LaLuTa2O8 (lanthanum lutetium tantalum oxide) (#5), biaxially strained by +2% in the (001) plane
functional: PBE
remark: doubtful
conduction-band effective mass: 1.71 m_e

AsNbO7Zn2 (#12)
functional: PBEsol
average volume per atom: 12.7 Å³/atom

Ga2Al4N3Sb3 (P3m1)
functional: r2SCAN+rVV10
lattice constant a: 3.122 Å
c lattice constant: 24.91 Å
density: 5.171 g/cm3
average distance from each atom to its closest neighbor: 2.207 Å
shortest N nearest-neighbour distance: 1.872 Å
longest N bond length in the first coordination shell: 2.082 Å

Ge3Si (#156), under biaxial strain of +1.5% in the (0001) plane, other dimensions fixed
functional: MACE-MPA-0 (machine-learned potential)
elastic strain energy: 5.725 meV/atom
mean in-plane stress (negative in compression): 2.600 GPa

PtSeTe (#156), under 2 GPa
functional: rVV10
total DOS at the Fermi energy: 0.370 states/eV per atom

AuIn2Sn2Sb (gold indium tin antimonide) (#160), under biaxial strain of +2.4% in the (0001) plane, other dimensions fixed
functional: PBEsol
average DOS within approximately ±0.2 eV of the Fermi level: 0.453 states/eV per atom
mean in-plane stress (negative in compression): 2.211 GPa

GeNiP2Se6 (#5)
functional: LDA
remark: doubtful: it includes the strain energy of another functional's geometry
formation energy: -0.09 eV atom⁻¹

EuPbTe2 (europium lead telluride) (#166), uniaxially strained by +0.8% along [0001]
functional: PET-OMat-S (machine-learned potential)
elastic strain energy: 0.233 meV/atom
uniaxial normal stress (compression negative): 0.260 GPa

ClFLi2 (#123), uniaxially strained by +3% along [100]
functional: HSE06@PBE
theoretical energy band gap: 7.85 eV

WMoSe4 (tungsten molybdenum selenide), two-dimensional (2D) nanosheet
functional: SCAN
VBM depth below vacuum: 5.38 eV

Cd5MgS3Se3 (#156), biaxially strained by -1% in the (0001) plane
functional: PET-OMAD-S (machine-learned potential)
elastic strain energy: 1.415 meV/atom
mean in-plane stress (negative in compression): -0.870 GPa

Ru-Co compound Ru2Co (#69)
functional: PBEsol
formation energy: 0.49 eV atom⁻¹

gallium monotelluride (GaTe), two-dimensional (2D) nanosheet
functional: LDA
theoretical energy band gap: 1.55 eV

CaSrHfSnO6 (Pmmm)
functional: PBE
theoretical E_g^dir: 3.429 eV

Co4GeSi3 (#146)
functional: SCAN
average volume per atom: 10.8 Å³/atom

arsenic dioxide (AsO2) (#136)
functional: TPSS
average DOS within approximately ±0.2 eV of the Fermi level: 0.312 states/eV per atom

SnF2 (Fm-3m)
functional: PBEsol
density: 5.338 g/cm3
average distance from each atom to its closest neighbor: 2.511 Å
lattice constant a: 5.799 Å
shortest Sn–X distance (X any atom): 2.511 Å
experiment: SnF2 (monoclinic, C2/c): density = 4.85 g/cm³

CPTiW (#187), +1% [0001] uniaxial strain, lateral dimensions fixed
functional: PBEsol
average DOS within approximately ±0.2 eV of the Fermi level: 0.415 states/eV per atom
elastic strain energy: 1.515 meV/atom
uniaxial normal stress (compression negative): 3.873 GPa

CaNi2Si (calcium nickel silicide) (#194)
functional: revPBE
average DOS within approximately ±0.2 eV of the Fermi level: 0.559 states/eV per atom

NaCl-type potassium iodide
functional: r²SCAN
remark: doubtful
polycrystalline longitudinal sound velocity: 2.640 km s⁻¹
transverse acoustic velocity v_T in polycrystalline form: 1.467 km s⁻¹
elastic Debye temperature θ_D: 137.6 K
experiment: longitudinal speed of sound = 2.623 km/s, transverse speed of sound = 1.371 km/s (NaCl structure, polycrystal, derived from elastic constants and density, VRH average), Debye temperature = 132 K (cubic)

Tl3AsSe2S (Cm), +2.25% biaxial strain in the (001) plane
functional: PBEsol
remark: doubtful: the gap is so narrow that the bands may be inverted
directionally averaged hole effective mass (harmonic mean): 0.284 m_e

CuO8S2Sb (#6)
functional: MACE-MPA-0 (machine-learned potential)
bulk elastic modulus: 33 GPa

ZrTi5N6 (zirconium titanium nitride) (#12), biaxially strained by +1% in the (001) plane
functional: PBE
average DOS within approximately ±0.4 eV of the Fermi level: 0.440 states/eV per atom
elastic strain energy: 3.014 meV/atom
mean in-plane stress (negative in compression): 4.840 GPa

As4Se3S3, sheet, +2% uniaxial strain along a shortest lattice vector
functional: PBEsol
remark: doubtful: it relaxed to a cell whose proportions differ from the given one's by over 8%
theoretical energy band gap: 1.72 eV